formula & space group & theory & remark & result & experimental value \\
\hline
Hg$_{3}$SSe$_{2}$ & Cc & MACE-MPA-0 (machine-learned potential) & - & Hill-averaged shear modulus G$_{H}$ 13.09 GPa; isotropic Young's modulus in the Voigt–Reuss–Hill (VRH) scheme 35.56 GPa; highest phonon frequency at q = 0 for the cell used in the calculation 229.0 cm-1; polycrystalline Poisson's ratio ν (Hill average) 0.358; polycrystalline longitudinal sound velocity 2.836 km s⁻¹; polycrystalline shear wave velocity 1.332 km s⁻¹ & - \\
SrCa2Ga3 & P4/mmm & PET-OMAD-S (machine-learned potential) & - & Hill-averaged shear modulus G$_{H}$ 16.88 GPa; isotropic Young's modulus in the Voigt–Reuss–Hill (VRH) scheme 43.66 GPa; second-order elastic constant C$_{11}$ 40.98 GPa; second-order elastic constant C$_{12}$ 33.14 GPa; second-order elastic constant C$_{13}$ 30.86 GPa; second-order elastic constant C$_{33}$ 44.51 GPa & - \\
MoTa$_{2}$Zr & P4/mmm & PET-OMat-S (machine-learned potential) & - & Hill-averaged shear modulus G$_{H}$ 38.59 GPa; isotropic Young's modulus in the Voigt–Reuss–Hill (VRH) scheme 106.7 GPa; second-order elastic constant C$_{11}$ 266.7 GPa; second-order elastic constant C$_{12}$ 111.1 GPa; second-order elastic constant C$_{13}$ 99.41 GPa; second-order elastic constant C$_{33}$ 214.4 GPa & - \\
ZnNb$_{4}$C$_{2}$S & P$\bar{6}$m2 & SevenNet-0 (machine-learned potential) & - & Hill-averaged shear modulus G$_{H}$ 49.55 GPa; isotropic Young's modulus in the Voigt–Reuss–Hill (VRH) scheme 133.3 GPa; second-order elastic constant C$_{11}$ 197.5 GPa; second-order elastic constant C$_{12}$ 86.76 GPa; second-order elastic constant C$_{13}$ 128.0 GPa; second-order elastic constant C$_{33}$ 233.1 GPa & - \\
Ag$_{3}$CuMg$_{4}$Sb$_{4}$ & P$\bar{4}$3m & PET-OMAD-S (machine-learned potential) & - & Hill-averaged shear modulus G$_{H}$ 19.64 GPa; isotropic Young's modulus in the Voigt–Reuss–Hill (VRH) scheme 53.34 GPa; highest phonon frequency at q = 0 for the cell used in the calculation 207.5 cm-1; enthalpy of mixing ΔH$_{mix}$ from the F$\bar{4}$3m end members MgAgSb and MgCuSb 2.218 meV/atom; polycrystalline Poisson's ratio ν (Hill average) 0.358; polycrystalline longitudinal sound velocity 3.798 km s⁻¹ & - \\
Y$_{2}$SrO$_{4}$ & Fd$\bar{3}$m & PET-MAD-S 1.6+D3(BJ) (machine-learned potential) & - & Hill-averaged shear modulus G$_{H}$ 41.13 GPa; isotropic Young's modulus in the Voigt–Reuss–Hill (VRH) scheme 110.1 GPa; second-order elastic constant C$_{11}$ 147.9 GPa; second-order elastic constant C$_{12}$ 96.13 GPa; second-order elastic constant C$_{44}$ 56.07 GPa; polycrystalline Poisson's ratio ν (Hill average) 0.338 & Y2SrO4 (CaFe2O4 type, orthorhombic, Pnma): Young's modulus = 162 GPa (ceramic, 298 K, about 99% dense, ultrasonic pulse-echo); Y2SrO4 (Pnma): shear modulus = 64 GPa (polycrystal, 99% dense, ultrasonic pulse-echo) \\
GaInBP$_{3}$ & P3m1 & MACE-MPA-0 (machine-learned potential) & - & Hill-averaged shear modulus G$_{H}$ 33.00 GPa; isotropic Young's modulus in the Voigt–Reuss–Hill (VRH) scheme 86.63 GPa; second-order elastic constant C$_{11}$ 110.3 GPa; second-order elastic constant C$_{12}$ 49.02 GPa; second-order elastic constant C$_{13}$ 54.08 GPa; second-order elastic constant C$_{33}$ 174.9 GPa & - \\
Ti$_{3}$Ge & Pm$\bar{3}$n & PET-OMAD-S (machine-learned potential) & - & Hill-averaged shear modulus G$_{H}$ 52.53 GPa; isotropic Young's modulus in the Voigt–Reuss–Hill (VRH) scheme 137.1 GPa; second-order elastic constant C$_{11}$ 205.7 GPa; second-order elastic constant C$_{12}$ 73.00 GPa; second-order elastic constant C$_{44}$ 44.90 GPa; polycrystalline Poisson's ratio ν (Hill average) 0.305 & - \\
LuNa$_{3}$F$_{6}$ & R3 & GGA-PBEsol & - & Hill-averaged shear modulus G$_{H}$ 19.13 GPa; isotropic Young's modulus in the Voigt–Reuss–Hill (VRH) scheme 49.67 GPa; second-order elastic constant C$_{11}$ 71.77 GPa; second-order elastic constant C$_{12}$ 34.37 GPa; second-order elastic constant C$_{13}$ 26.87 GPa & - \\
AlMnAgTe$_{3}$ & P1 & SevenNet-l3i5 (machine-learned potential) & - & Hill-averaged shear modulus G$_{H}$ 14.45 GPa; isotropic Young's modulus in the Voigt–Reuss–Hill (VRH) scheme 38.77 GPa; polycrystalline Poisson's ratio ν (Hill average) 0.342; polycrystalline longitudinal sound velocity 3.455 km s⁻¹; polycrystalline shear wave velocity 1.695 km s⁻¹; Debye temperature from elastic constants 179.4 K & - \\
HfSeH$_{2}$ & R3m & PET-OMAD-S (machine-learned potential) & - & Hill-averaged shear modulus G$_{H}$ 95.17 GPa; isotropic Young's modulus in the Voigt–Reuss–Hill (VRH) scheme 227.5 GPa; second-order elastic constant C$_{11}$ 269.8 GPa; second-order elastic constant C$_{12}$ 59.72 GPa; second-order elastic constant C$_{13}$ 45.70 GPa; second-order elastic constant C$_{33}$ 277.7 GPa & - \\
Ta2W5 & R-3m & EAM (force field) & - & Hill-averaged shear modulus G$_{H}$ 127.1 GPa; isotropic Young's modulus in the Voigt–Reuss–Hill (VRH) scheme 330.1 GPa; second-order elastic constant C$_{11}$ 449.4 GPa; second-order elastic constant C$_{12}$ 191.0 GPa; second-order elastic constant C$_{13}$ 181.2 GPa; second-order elastic constant C$_{33}$ 455.8 GPa & - \\
Li$_{4}$RbCsAs$_{2}$ & Pmm2 & GGA-PBEsol & - & Hill-averaged shear modulus G$_{H}$ 11.87 GPa; isotropic Young's modulus in the Voigt–Reuss–Hill (VRH) scheme 29.72 GPa; polycrystalline Poisson's ratio ν (Hill average) 0.252; polycrystalline longitudinal sound velocity 3.338 km s⁻¹; polycrystalline shear wave velocity 1.921 km s⁻¹; Debye temperature from elastic constants 215.6 K & - \\
AlTi$_{4}$N$_{2}$S & P$\bar{6}$m2 & MACE-MPA-0 (machine-learned potential) & - & Hill-averaged shear modulus G$_{H}$ 113.6 GPa; isotropic Young's modulus in the Voigt–Reuss–Hill (VRH) scheme 278.0 GPa; second-order elastic constant C$_{11}$ 307.2 GPa; second-order elastic constant C$_{12}$ 79.20 GPa; second-order elastic constant C$_{13}$ 107.4 GPa; second-order elastic constant C$_{33}$ 307.6 GPa & - \\
Rh$_{2}$W$_{5}$Ta & P$\bar{4}$m2 & MACE-MPA-0 (machine-learned potential) & - & Hill-averaged shear modulus G$_{H}$ 105.5 GPa; isotropic Young's modulus in the Voigt–Reuss–Hill (VRH) scheme 284.9 GPa; second-order elastic constant C$_{11}$ 543.0 GPa; second-order elastic constant C$_{12}$ 241.7 GPa; second-order elastic constant C$_{13}$ 211.1 GPa; second-order elastic constant C$_{33}$ 459.4 GPa & - \\
AlZn$_{2}$CuTe$_{4}$ & I$\bar{4}$2m & PET-OMat-S (machine-learned potential) & - & Hill-averaged shear modulus G$_{H}$ 22.22 GPa; isotropic Young's modulus in the Voigt–Reuss–Hill (VRH) scheme 57.58 GPa; second-order elastic constant C$_{11}$ 65.71 GPa; second-order elastic constant C$_{12}$ 37.11 GPa; second-order elastic constant C$_{13}$ 37.98 GPa; second-order elastic constant C$_{33}$ 64.63 GPa & - \\
CdHg6Te7 & R3m & GGA-PBEsol & - & Hill-averaged shear modulus G$_{H}$ 14.11 GPa; isotropic Young's modulus in the Voigt–Reuss–Hill (VRH) scheme 38.05 GPa; second-order elastic constant C$_{11}$ 65.43 GPa; second-order elastic constant C$_{12}$ 32.64 GPa; second-order elastic constant C$_{13}$ 28.06 GPa; second-order elastic constant C$_{33}$ 69.26 GPa & - \\
CuIn2BiSe2 & I-4m2 & GGA-PBEsol & - & Hill-averaged shear modulus G$_{H}$ 14.72 GPa; isotropic Young's modulus in the Voigt–Reuss–Hill (VRH) scheme 40.22 GPa; second-order elastic constant C$_{11}$ 77.62 GPa; second-order elastic constant C$_{12}$ 33.85 GPa; second-order elastic constant C$_{13}$ 43.05 GPa; second-order elastic constant C$_{33}$ 58.13 GPa & - \\
BaHfSb2O8 & C2/m & MACE-MPA-0 (machine-learned potential) & - & Hill-averaged shear modulus G$_{H}$ 24.12 GPa; isotropic Young's modulus in the Voigt–Reuss–Hill (VRH) scheme 60.47 GPa; polycrystalline Poisson's ratio ν (Hill average) 0.254; polycrystalline longitudinal sound velocity 3.740 km s⁻¹; polycrystalline shear wave velocity 2.149 km s⁻¹; Debye temperature from elastic constants 270.1 K & - \\
In4AlBi3Sb2 & C2 & SevenNet-0 (machine-learned potential) & - & Hill-averaged shear modulus G$_{H}$ 10.22 GPa; isotropic Young's modulus in the Voigt–Reuss–Hill (VRH) scheme 27.75 GPa; highest phonon frequency at q = 0 for the cell used in the calculation 267.8 cm-1; enthalpy of mixing ΔH$_{mix}$ from the I$\bar{4}$ end members In$_{4}$AlSb$_{5}$ and In$_{4}$AlBi$_{5}$ 3.557 meV/atom; polycrystalline Poisson's ratio ν (Hill average) 0.358; polycrystalline longitudinal sound velocity 2.772 km s⁻¹ & - \\
TaTiGe & Pmmn & PET-OMAD-S (machine-learned potential) & - & Hill-averaged shear modulus G$_{H}$ 57.79 GPa; isotropic Young's modulus in the Voigt–Reuss–Hill (VRH) scheme 153.6 GPa; polycrystalline Poisson's ratio ν (Hill average) 0.329; polycrystalline longitudinal sound velocity 4.754 km s⁻¹; polycrystalline shear wave velocity 2.402 km s⁻¹; Debye temperature from elastic constants 313.9 K & - \\
MgScPtAg & F-43m & PET-OMAD-S (machine-learned potential) & - & Hill-averaged shear modulus G$_{H}$ 36.47 GPa; isotropic Young's modulus in the Voigt–Reuss–Hill (VRH) scheme 98.23 GPa; second-order elastic constant C$_{11}$ 132.2 GPa; second-order elastic constant C$_{12}$ 94.18 GPa; second-order elastic constant C$_{44}$ 56.32 GPa; polycrystalline Poisson's ratio ν (Hill average) 0.347 & - \\
Ba$_{2}$Cl$_{5}$ & Ibam & PET-MAD-S 1.6 (machine-learned potential) & - & Hill-averaged shear modulus G$_{H}$ 18.23 GPa; isotropic Young's modulus in the Voigt–Reuss–Hill (VRH) scheme 46.50 GPa; polycrystalline Poisson's ratio ν (Hill average) 0.275; polycrystalline longitudinal sound velocity 3.940 km s⁻¹; polycrystalline shear wave velocity 2.194 km s⁻¹; Debye temperature from elastic constants 238.7 K & - \\
Ni$_{2}$CoMn$_{3}$ & Pmmm & MEAM (force field) & not the ground state & Hill-averaged shear modulus G$_{H}$ 60.00 GPa; isotropic Young's modulus in the Voigt–Reuss–Hill (VRH) scheme 160.8 GPa; polycrystalline Poisson's ratio ν (Hill average) 0.341; polycrystalline longitudinal sound velocity 5.521 km s⁻¹; polycrystalline shear wave velocity 2.715 km s⁻¹; Debye temperature from elastic constants 401.0 K & - \\